Calculated properties

Q: What does r2SCAN meta-GGA give for LiO₆OsSm₂ [#14] (remark: 4f moments left out)?
A: The total magnetic moment per atom is 0.00 μ_B/atom.

Q: What does PBEsol+DMFT at 600 K, paramagnetic give for double perovskite La₂LiMoO₆?
A: The largest equal-time local moment along one axis in DMFT is 1.62 μB, the largest dynamically screened local magnetic moment along a single axis in the paramagnetic phase (DMFT) is 0.84 μB and the E_g (DMFT, paramagnetic) is 0.0 eV.

Task: estimate the HSE06 hybrid DFT result for Al₂O₇Sm₂Sr [#139] (remark: 4f levels left out).
Answer: calculated minimum direct band gap 5.41 eV

Q: What does r2SCAN meta-GGA give for CoNbO₈Sr₄ (010) [#65] (no spin)?
A: The E_surf is 0.75 J/m^2.

Q: What does r2SCAN meta-GGA give for cubic double perovskite MgMoO₆Sr₂ (no spin)?
A: The ρ is 5.29 g/cm³ and the energy of cohesion is 5.68 eV atom⁻¹.

Q: What does r2SCAN meta-GGA give for D022 Al₃Ti?
A: The incompressibility is 116 GPa.
In the lab, it shows a bulk modulus of 97 GPa (ultrasonic pulse echo).

Q: What does r2SCAN meta-GGA give for the (11-20) surface of HoNiAl [P-62m] (no spin)?
A: The E_surf is 1.54 J/m^2.

Task: estimate the r2SCAN meta-GGA result for HfSiW [#62].
Answer: atomic volume 16.4 Å^3/atom

Task: estimate the r2SCAN meta-GGA result for Fe₃Ir₂ [#12].
Answer: largest atom-resolved magnetic moment 3.03 μB, saturation magnetic polarisation J_s 0.00 T, abs(P(E_F)) 0.00 % and FM stabilisation energy against the most favourable competing order -83 meV per magnetic atom

Task: estimate the r2SCAN meta-GGA result for Ca₆O₈V (210) [#225].
Answer: E_surf 1.11 J/m^2

Task: estimate the r2SCAN meta-GGA result for N₃Sc₄Si (10-10) [#194].
Answer: E_surf 1.48 J/m^2

Q: What does revTPSS give for PtIn2 [Fm-3m]?
A: The calculated VBM–CBM gap is 0.00 eV.